First-principles data

r²SCAN with independent particles and HSE06's gap gives Zn5Se4S in R3m a polarization anisotropy of the absorption onset of 0.10 eV and an ion-clamped dielectric constant within the independent-particle approximation (IPA) of 5.90. r²SCAN+U with independent particles and r²SCAN+U's gap gives copper(II) metavanadate in P$\bar{1}$ a polarization anisotropy of the absorption onset of 0.13 eV, an ion-clamped dielectric constant within the independent-particle approximation (IPA) of 5.70 and an optical absorption coefficient α at 589 nm of 0.00 per μm. r²SCAN+U with independent particles and r²SCAN+U's gap predicts that Ti$_2$V$_4$O$_9$ in P$\bar{3}$c1 (gap: own, wavelength: 1200, thickness: 50) has a polarization anisotropy of the absorption onset of 0.13 eV, an optical absorption coefficient α at 1200 nm of 4.83 per μm, a theoretical maximum solar cell efficiency for a film 50 nm thick of 23.8 % and an ion-clamped dielectric constant within the independent-particle approximation (IPA) of 9.67. r²SCAN+rVV10 with independent particles and HSE06's gap gives Cu$_3$TaTe$_2$Se$_2$ in Cmm2 a polarization anisotropy of the absorption onset of 0.17 eV, an ion-clamped dielectric constant within the independent-particle approximation (IPA) of 8.20, a theoretical maximum solar cell efficiency for a film 500 nm thick of 9.0 % and an optical absorption coefficient α at 589 nm of 0.00 per μm. r²SCAN with independent particles and G0W0's gap predicts that Sr$_2$TmTaO$_6$ in Imm2 (gap: G0W0, wavelength: 193, thickness: 500) has a polarization anisotropy of the absorption onset of 0.06 eV, an optical absorption coefficient α at 193 nm of 8.54 per μm, a theoretical maximum solar cell efficiency for a film 500 nm thick of 0.0 %, an ion-clamped dielectric constant within the independent-particle approximation (IPA) of 3.62 and an Abbe value of 46.4. r²SCAN with independent particles and HSE06's gap gives Ga2SeS in P3m1 a polarization anisotropy of the absorption onset of 0.01 eV, an ion-clamped dielectric constant within the independent-particle approximation (IPA) of 6.88, a theoretical maximum solar cell efficiency for a film 500 nm thick of 7.3 % and an optical absorption coefficient α at 589 nm of 0.00 per μm. When Ga2SeS (alloy, P63/mmc) is measured, the electronic permittivity is 6.21 (single-oscillator fit of optical refractive index). r²SCAN with independent particles and HSE06's gap gives ordered chalcopyrite zinc tin diphosphide a polarization anisotropy of the absorption onset of 0.01 eV, an ion-clamped dielectric constant within the independent-particle approximation (IPA) of 9.84, a theoretical maximum solar cell efficiency for a film 500 nm thick of 26.2 % and an optical absorption coefficient α at 589 nm of 3.54 per μm. When it is measured, the electronic permittivity is 8.08 (chalcopyrite, 300 K). r²SCAN with independent particles and r²SCANh's gap gives Mg$_2$Ge$_2$As$_3$P in C2 (gap: own, wavelength: 800, thickness: 500) a polarization anisotropy of the absorption onset of 0.25 eV, an optical absorption coefficient α at 800 nm of 0.00 per μm, a theoretical maximum solar cell efficiency for a film 500 nm thick of 19.0 % and an ion-clamped dielectric constant within the independent-particle approximation (IPA) of 9.03. r²SCAN with independent particles and G0W0's gap predicts that Sr$_2$TmNbO$_6$ in Imm2 (gap: G0W0, wavelength: 193, thickness: 500) has a polarization anisotropy of the absorption onset of 0.22 eV, an optical absorption coefficient α at 193 nm of 29.85 per μm, a theoretical maximum solar cell efficiency for a film 500 nm thick of 0.0 %, an ion-clamped dielectric constant within the independent-particle approximation (IPA) of 3.81 and an Abbe value of 38.6. r²SCAN+U with independent particles and r²SCAN+U's gap gives Sc$_3$VO$_6$ in R$\bar{3}$ a polarization anisotropy of the absorption onset of 0.02 eV, an ion-clamped dielectric constant within the independent-particle approximation (IPA) of 4.62, an optical absorption coefficient α at 589 nm of 0.09 per μm and a theoretical maximum solar cell efficiency for a film 50 nm thick of 1.6 %. r²SCAN+rVV10 with independent particles and HSE06's gap gives AgAlTe2 in I-42d a polarization anisotropy of the absorption onset of 0.18 eV, an ion-clamped dielectric constant within the independent-particle approximation (IPA) of 7.43, a theoretical maximum solar cell efficiency for a film 500 nm thick of 16.2 % and an optical absorption coefficient α at 589 nm of 0.00 per μm. r²SCAN+D4 with independent particles and HSE06's gap gives tetradymite-type Sb2Te2Se in R-3m a polarization anisotropy of the absorption onset of 0.06 eV, a theoretical maximum solar cell efficiency for a film 500 nm thick of 8.1 %, an ion-clamped dielectric constant within the independent-particle approximation (IPA) of 27.89 and an optical absorption coefficient α at 589 nm of 72.79 per μm.